First-principles data

When SrBa2Te3 (space group P-3m1) is calculated with r2SCAN, the average volume per atom is 41.9 Å³/atom.
Experiment gives unstrained WB (I41/amd) a volume of 10.27 Å³/atom (diffraction). We ran HSE03 on beta-WB (-1.2% (001) biaxial strain) and found that its average volume per atom is 10.1 Å³/atom.
We ran PET-OMat-S (machine-learned potential) on intermetallic Ti3Zn5 (space group Pmmm) and found that its average volume per atom is 15.3 Å³/atom.
In experiments on Ba2SnO4 (I4/mmm), the volume is 16.17 Å³/atom (diffraction). When Ba2SnO4 (barium tin oxide) (space group Fddd) is calculated with PBEsol, the average volume per atom is 20.0 Å³/atom.
We ran HSE06 on Lu2Pd3ZnSi4 (lutetium palladium zinc silicide) (space group P-4m2) and found that its average volume per atom is 16.6 Å³/atom.
When ordered Zr0.5Ti0.5O2 (space group P2/c) (-3% (010) biaxial strain) is calculated with PBEsol, the average volume per atom is 10.2 Å³/atom.
We ran PBEsol on InB4P2As3 (space group Imm2) and found that its average volume per atom is 14.7 Å³/atom.
When ordered NiSi0.25Ge0.75 (space group Pm) (+3% (010) biaxial strain) is calculated with MACE-MPA-0 (machine-learned potential), the average volume per atom is 13.4 Å³/atom.